First-principles data

## tetragonal Mn2P (dimanganese phosphide) (P4/nmm, No. 129)
PBEsol+SOC results
remark: not the ground state
net magnetic moment μ: 1.26 μB/atom

## rhombohedral TaPdS2 (R-3m, No. 166)
r2SCAN results
cell volume per atom: 17.9 Å3/atom

## monoclinic Ba2SmZrO6 (C2/m, No. 12)
HSE06 results
maximum spin magnetic moment on a single atom: 4.320 μB

## defect chalcopyrite cadmium selenogallate
vdW-DF2 results
cell volume per atom: 29.1 Å3/atom
expt.: volume 25.28 Å³/atom (diffraction)

## orthorhombic KRbAsOF5 (Imm2, No. 44)
r2SCAN results
E_f: -2.54 eV/atom

## cubic CdLa3O (Pm-3m, No. 221), uniaxial strain ε = -1% along [110]
HSE12s results
remark: without LO-TO splitting
top zone-centre optical mode: 344 cm-1

## tetragonal Ti3Mo5 (P-4m2, No. 115)
PET-OMAD-S (machine-learned potential) results
cell volume per atom: 15.3 Å3/atom

## tetragonal SnSi2 (I-4m2, No. 119), biaxially strained by -1% in the (001) plane
HSE06 results
computed bandgap energy: 0.85 eV